DFT results

r2SCAN meta-GGA gives Nb (#70) (biaxially strained by +1.5% in the (010) plane) (remark: without LO-TO splitting) a highest optical phonon frequency at Γ of 217 cm^-1.
HSEsol gives Nb5Ni (#123) (remark: without LO-TO splitting) a highest optical phonon frequency at Γ of 239 cm^-1.
PET-OMAD-S (machine-learned potential) gives Al2SiS (#122) (remark: without LO-TO splitting) a highest optical phonon frequency at Γ of 475 cm^-1.
GGA-PBEsol gives Gd3ScO (Pm-3m) (-1.2% biaxial strain in the (001) plane) (remark: not the ground state; without LO-TO splitting) a highest optical phonon frequency at Γ of 343 cm^-1.
HSE06 hybrid DFT gives ScZr2HgN (#123) (remark: without LO-TO splitting) a highest optical phonon frequency at Γ of 552 cm^-1.
MACE-MPA-0 (machine-learned potential) gives BaCaIn2AsP (#12) (remark: without LO-TO splitting) a highest optical phonon frequency at Γ of 232 cm^-1.
HSE06 hybrid DFT gives K2CuAuO4 (#38) (remark: without LO-TO splitting) a highest optical phonon frequency at Γ of 665 cm^-1.
MACE-MPA-0 (machine-learned potential) predicts that Lu6Pb3O2 (I4/mmm) (remark: without LO-TO splitting) has a highest optical phonon frequency at Γ of 281 cm^-1.
r²SCAN+D3(BJ) predicts that HgGaBr4 (#2) (4.5 GPa) (remark: without LO-TO splitting) has a highest optical phonon frequency at Γ of 306 cm^-1.
N12 gives HgZn3Se2Te2 (#156) (remark: without LO-TO splitting) a highest optical phonon frequency at Γ of 217 cm^-1.
GGA-PBEsol predicts that LaRh2B2P (#139) (remark: without LO-TO splitting) has a highest optical phonon frequency at Γ of 572 cm^-1.
r²SCAN+D3(BJ) gives HfSn2Se6 (#148) (ε = +3.6% along [11-20], all other strain components zero) (remark: without LO-TO splitting) a highest optical phonon frequency at Γ of 230 cm^-1.
GGA-PBEsol gives HfPt2Ga (#194) (cell parameters taken from TiPt2Ga) (remark: without LO-TO splitting) a highest optical phonon frequency at Γ of 254 cm^-1.
Tersoff (force field) gives Ge7Si3 (R3m) (+2.4% biaxial strain in the (11-20) plane, other dimensions held) (remark: without LO-TO splitting) a highest optical phonon frequency at Γ of 464 cm^-1.
vdW-DF3-opt2 gives RbTlHfF6 (P312) (remark: without LO-TO splitting) a highest optical phonon frequency at Γ of 563 cm^-1.
PET-OMAD-S (machine-learned potential) predicts that ScZr3N (#221) (remark: without LO-TO splitting) has a highest optical phonon frequency at Γ of 507 cm^-1.
GGA-PBEsol predicts that SrBi2Ga2O7 (R32) (on the lattice of SrBi2Al2O7) (remark: without LO-TO splitting) has a highest optical phonon frequency at Γ of 829 cm^-1.
HSE06 hybrid DFT predicts that Ca2Pt5AuAl4 (#65) (remark: without LO-TO splitting) has a highest optical phonon frequency at Γ of 427 cm^-1.
GGA-PBEsol predicts that Sr2AuAs (#166) (remark: without LO-TO splitting) has a highest optical phonon frequency at Γ of 150 cm^-1.
GAM gives CdGeAsSb (#9) (biaxially strained by +2% in the (100) plane) (remark: without LO-TO splitting) a highest optical phonon frequency at Γ of 208 cm^-1.
PET-MAD-S 1.6 (machine-learned potential) predicts that ZrMoN (#129) (remark: without LO-TO splitting) has a highest optical phonon frequency at Γ of 551 cm^-1.
MACE-MPA-0 (machine-learned potential) gives SrNiAuCd (#160) (remark: without LO-TO splitting) a highest optical phonon frequency at Γ of 162 cm^-1.
GGA-PBEsol predicts that Yb2ScInO (#123) (remark: without LO-TO splitting) has a highest optical phonon frequency at Γ of 358 cm^-1.
GGA-PBEsol gives YbWF6 (#225) (remark: without LO-TO splitting) a highest optical phonon frequency at Γ of 597 cm^-1.
CHGNet 0.3.0+D3(BJ) (machine-learned potential) predicts that Te2Se (P63mc) (remark: doubtful: it relaxed to a cell whose proportions differ from the given one's by over 8%; without LO-TO splitting) has a highest optical phonon frequency at Γ of 153 cm^-1.
PET-OMat-S (machine-learned potential) predicts that LiCd2GaS4 (#121) (biaxially strained by +3% in the (001) plane) (remark: without LO-TO splitting) has a highest optical phonon frequency at Γ of 317 cm^-1.
MACE-MPA-0+D3(BJ) (machine-learned potential) predicts that SnGeTiO6 (#149) (cell parameters taken from SnGeSiO6) (remark: without LO-TO splitting) has a highest optical phonon frequency at Γ of 810 cm^-1.
GGA-PBEsol predicts that Cd3SeTe2 (#44) (remark: without LO-TO splitting) has a highest optical phonon frequency at Γ of 179 cm^-1.
GGA-PBEsol gives Hg7S5Se2 (#160) (remark: without LO-TO splitting) a highest optical phonon frequency at Γ of 279 cm^-1.
GGA-PBEsol predicts that TaNbBi2O10 (#38) (remark: without LO-TO splitting) has a highest optical phonon frequency at Γ of 885 cm^-1.
PET-MAD-S 1.6 (machine-learned potential) predicts that Co2RhNi3Mg6 (Immm) (+2% biaxial strain in the (001) plane, other dimensions held) (remark: without LO-TO splitting) has a highest optical phonon frequency at Γ of 322 cm^-1.
GGA-PBEsol gives CuO (#131) (remark: without LO-TO splitting) a highest optical phonon frequency at Γ of 542 cm^-1. In experiments on CuO (monoclinic (tenorite), C2/c), the highest zone-centre phonon is 625 cm⁻¹ (powder, 300 K, Raman spectroscopy).